Simulation summary

| Crystal | Symmetry | System | Theory | Remark | V/N [Å³ per atom] | lab value |
|---|---|---|---|---|---|---|
| La3B2C2N2 | C2/m | -1% (100) biaxial strain | CHGNet 0.3.0 (machine-learned potential) | - | 15.9 | - |
| AgZn5Ga4 | R-3m | - | SevenNet-l3i5 (machine-learned potential) | - | 17.0 | - |
| VCu3 | P63/mmc | - | HSE06 | - | 13.1 | - |
| AgAu | Pmma | - | r2SCAN | - | 17.4 | - |
| ScCu2GeP | I4mm | - | r2SCAN | - | 14.9 | - |
| Cu8SnGe | P422 | +1% uniaxial strain along [110] | PBEsol | - | 14.0 | - |
| LiNbO3-type ZnTiO3 | R3c | - | rigid-ion Morse (force field) | - | 10.1 | - |
| Au3PS4 | P-43m | - | r2SCAN | - | 21.1 | - |
| Mg2CdY3Cu3 | Amm2 | - | r2SCAN | - | 21.0 | - |
| Mo3Co2NiSi3 | P3m1 | - | HISS | - | 13.7 | - |
| YAl2Hf3C5N | P1 | - | r2SCAN | - | 12.8 | - |
| manganese aluminum | Pm-3m | +2.4% (001) biaxial strain | HSE06 | doubtful | 15.1 | - |
| CuAgB2S4 | I-4 | - | r2SCAN | - | 15.1 | - |
| C13H12N2O2 | P-1 | - | rVV10 | - | 9.1 | volume 10.06 Å³/atom (298 K, diffraction) |
| ZrAgAl | P-62m | - | PET-OMAD-S (machine-learned potential) | - | 18.3 | - |
| Mn4FeRu3Ni4In4 | P-43m | - | MACE-MPA-0 (machine-learned potential) | - | 14.7 | - |
| barium metastannate | R-3 | pressurized to 5 GPa | rigid-ion Morse (force field) | - | 15.5 | BaSnO3 (Pm-3m) at ambient pressure: volume 13.87 Å³/atom (diffraction) |
| K2BaSiSe4 | I-42m | - | MACE-MPA-0 (machine-learned potential) | - | 34.5 | - |
| Mg6SeS2Te3 | P31m | +1% (0001) biaxial strain | HSE06 | - | 28.7 | - |
| La2Pd6In | P-3m1 | - | SevenNet-0 (machine-learned potential) | - | 20.6 | - |
| SrAl2P2 | P63/mmc | - | r²SCANh | - | 22.7 | - |
| CaTcF6 | R-3 | -3% biaxial strain in the (0001) plane | PET-MAD-S 1.6 (machine-learned potential) | doubtful: the cell's symmetry or starting geometry may have kept it from a lower structure | 18.0 | - |
| K2CaMnV2O8 | P-3m1 | - | HSE06 | - | 14.0 | - |
| Na3Ba2SrAsSb2 | Amm2 | - | PBEsol | - | 31.8 | - |
| Ni4AgCuAl2 | R-3m | - | PBEsol | - | 11.9 | - |
| chalcopyrite-type CuPN2 | - | +2.4% (001) biaxial strain | HSE06 | - | 9.8 | - |
| In4B3P7 | Imm2 | pressurized to 12 GPa | PBEsol | - | 16.5 | - |
| In6GaAlN8 | P3m1 | - | r2SCAN | - | 14.3 | - |
| Sc2Rh4PbAl | P4/mmm | - | HSE06 | - | 15.8 | - |
| In6PAs5 | C222 | +3% (100) biaxial strain | PET-MAD-S 1.6 (machine-learned potential) | - | 28.6 | - |
| MoReTe4 | P-6m2 | pressurized to 4 GPa | rev-vdW-DF2 | - | 23.3 | - |
| ordered Mo0.5W0.5Pt2Si3 | Pm | -3% (001) biaxial strain | PBEsol | - | 14.1 | - |